Computed values

At the DFT (LDA) level, Al₂Cu (P3̄m1, No. 164) ((0001) plane strained biaxially by +2.4%, remaining dimensions unchanged) shows a density of states within about 0.2 eV of the Fermi level of 0.247 states/eV per atom and a mean Fermi velocity of 10.14 10⁵ m/s.
According to DFT-PBEsol, Mn₂OS (P6̄m2, No. 187) (10 GPa) has a lattice constant a of 2.914 Å, a lattice constant c of 5.503 Å, a mean distance to the nearest neighbour of 2.157 Å and a mean distance from the Mn site to its 8 nearest neighbours of 2.318 Å.
At the DFT-r2SCAN level, Pt₃NiGeSi₃ (Pm, No. 6) shows a volume of 14.7 Å³/atom.
According to DFT-r2SCAN, RbCdCrF6 (Imma) has a net magnetic moment of 0.00 μB/atom.
According to DFT (LDA), Ge₄SSe₂Te (Pm, No. 6) (uniaxial [001] strain of +4.5%) (remark: doubtful) has a hole mass (harmonic mean over directions) of 0.651 m_e.
When Re (P63/mmc) is measured, the C33 is 717 GPa (hexagonal, single crystal, 293 K, ultrasonic), the C44 is 162.5 GPa (single crystal, 298 K, adiabatic), the Poisson's ratio is 0.26 (polycrystal, 298 K), the longitudinal speed of sound is 5.3 km/s (polycrystal), the transverse speed of sound is 2930 m/s (hcp) and the Debye temperature is 430 K (low-temperature value). According to DFT-PBEsol, hcp Re (P6₃/mmc, No. 194) has an elastic constant C33 of 711.8 GPa, an elastic constant C44 of 174.4 GPa, a Poisson's ratio (Hill average) of 0.291, a longitudinal speed of sound in a polycrystal of 5.516 km/s, a transverse speed of sound in a polycrystal of 2.993 km/s and an elastic Debye temperature of 407.2 K.
According to DFT-PBEsol, TaNbCo₄ (R3̄m, No. 166) (+1.5% (0001) biaxial strain) has a strain normal to the (0001) plane of -0.998 %.
According to PBE+D3, Ge3N4 (I-43d) has a calculated band gap of 1.51 eV.